formula; space group; case; theory; remark; result; experiment
AlSbO3; R-3; -; r2SCAN+rVV10; -; net moment 0.0 μB/atom; -
MnNi4Al6; Immm, #71; -; r²SCAN; -; "shear modulus 85 GPa; Young's modulus 212 GPa"; -
rutile IrO2; -; -; r2SCAN+rVV10; -; energy of formation -1.0 eV/atom; formation enthalpy -243 kJ/mol (298 K, Barin thermochemical tables)
Pm3Ag2; P4/mmm, #123; (111) surface plane; r²SCAN; -; work function 3.0 eV; -
InGe3N3; P21/c; -; r²SCAN; -; volume 16 Å³/atom; -
Zr7NbCoPd8Pb8; R3m, #160; -; r²SCAN; the magnetic order is undecided; "largest atomic moment 1.84 μB; magnetisation 0.04 T; size of the spin polarisation at Fermi level 2 %; lead of parallel spins over the best other order -0.8 meV per magnetic atom"; -
BaZn4O5; Pmn21, #31; -; r²SCAN; -; volume 13 Å³/atom; -
GeTeSe4; P21/m, #11; -; r2SCAN+rVV10; -; energy of formation -0.1 eV/atom; -
FeAsO3; R-3, #148; -; r2SCAN+U+rVV10; -; "density 4.44 g/cm³; energy above competing phases 38 meV/atom"; -
orthorhombic-I ZrO2; -; (101) surface plane; r²SCAN; -; surface energy 1.5 J/m2; ZrO2 (monoclinic, P21/c): mean surface energy 1.9 J/m² (surface enthalpy, derived from experimental data)
ordered Ba0.5Sr0.5Ge2; P-3m1, #164; (10-12) surface plane; r²SCAN; -; surface energy 0.6 J/m2; -
Y10TiB16O3; P-3m1, #164; -; r²SCAN; -; "energy above competing phases 24 meV/atom; cohesive energy 6.29 eV/atom; states at Fermi level 0.30 per eV per atom"; -
Ba2AgO3; Immm, #71; -; r²SCAN; -; "shear modulus 40 GPa; Young's modulus 103 GPa"; -
SnIrS4; C2/m, #12; -; PET-MAD, harmonic, on a structure that the potential relaxed and DFT didn't; -; "lowest optical phonon at Γ (negative if imaginary) by a learned potential 49 cm⁻¹; highest phonon at Γ without the LO shift by a learned potential 413 cm⁻¹; lowest phonon among the waves that double the cell (negative if imaginary) by a learned potential 21 cm⁻¹; most imaginary phonon (negative, or 0 if there is none) by a learned potential 0 cm⁻¹; top of the phonon spectrum by a learned potential 414 cm⁻¹; mean phonon frequency by a learned potential 214 cm⁻¹"; -
CoTiO4; I41md, #109; -; r2SCAN+U; -; volume 10 Å³/atom; -
ZrTiCr2Ge2; P21/m; (11-2) surface; r²SCAN; -; surface energy 1.8 J/m2; -
Cu5AlSi; C2/m, #12; -; r²SCAN; -; net moment 0.0 μB/atom; -
Sr3GaO2; Cmcm; -; r²SCAN; -; "density 4.78 g/cm³; energy above competing phases 161 meV/atom; cohesive energy 4.31 eV/atom; states at Fermi level 0.18 per eV per atom"; -
Mn3RuSi; R3m, #160; -; r²SCAN; -; "largest atomic moment 3.52 μB; magnetisation 0.00 T; size of the spin polarisation at Fermi level 0.00 %"; -
Mn2Co5Sn; P4/mmm, #123; -; r²SCAN; -; net moment 1.9 μB/atom; -
Sr3As2; P-3m1, #164; spin-unpolarized; r²SCAN; -; "density 4.08 g/cm³; cohesive energy 3.55 eV/atom"; -
ZrF4; Cmme; -; r2SCAN+rVV10; -; "density 4.44 g/cm³; energy above competing phases 103 meV/atom; cohesive energy 5.89 eV/atom"; ZrF4 (C2/c): density 4.6 g/cm³ (289 K), cohesive energy 5.85 eV per atom (heats of formation)
SrCd2Te2O7; C2, #5; -; diffusion Monte Carlo on cohesion (with LDA's fixed nodes, against r2SCAN); -; correction by diffusion Monte Carlo to the cohesive energy -0.16 eV per atom; -
V6InSn; Pmma, #51; -; r²SCAN; -; "density 7.14 g/cm³; energy above competing phases 11 meV/atom; cohesive energy 4.29 eV/atom; states at Fermi level 0.81 per eV per atom"; -
Ni5Si3; P63/mcm, #193; -; r²SCAN; -; volume 11 Å³/atom; -
BiNi2AlO6; R3, #146; -; r2SCAN+U+rVV10; -; "largest atomic moment 1.67 μB; magnetisation 0.00 T; lead of parallel spins over the best other order -17 meV per magnetic atom"; -
CaAgSe2; P1, #1; -; r²SCAN; -; net moment 0.0 μB/atom; -
NbNi2As3; P-6m2; -; r2SCAN+rVV10; -; calculated band gap 0.0 eV; -
SrAu4S3; C2/m, #12; -; PET-MAD, harmonic, on a structure that the potential relaxed and DFT didn't; -; "lowest optical phonon at Γ (negative if imaginary) by a learned potential 7 cm⁻¹; highest phonon at Γ without the LO shift by a learned potential 379 cm⁻¹; lowest phonon among the waves that double the cell (negative if imaginary) by a learned potential -7 cm⁻¹; top of the phonon spectrum by a learned potential 381 cm⁻¹"; -
Mo2O5; Pnna, #52; -; r2SCAN+U; -; bulk modulus 44 GPa; -
TiW2O6; Pnnm; -; r2SCAN+U; -; net moment 0.0 μB/atom; -
Hf3Fe3Ga2Ge; P-62m; double counting: fixed, bands: pbesol, kelvin: 600; PBEsol+DMFT at 600 K with a fixed double counting, paramagnetic; -; "paramagnet's gap by DMFT 0.0 eV; mass enhancement by DMFT 2.30; electronic heat capacity coefficient γ by DMFT, per formula unit 39.9 mJ/(mol K²); paramagnet's largest lasting local moment along one axis by DMFT 0.93 μB; largest instantaneous local moment along one axis by DMFT 1.98 μB"; -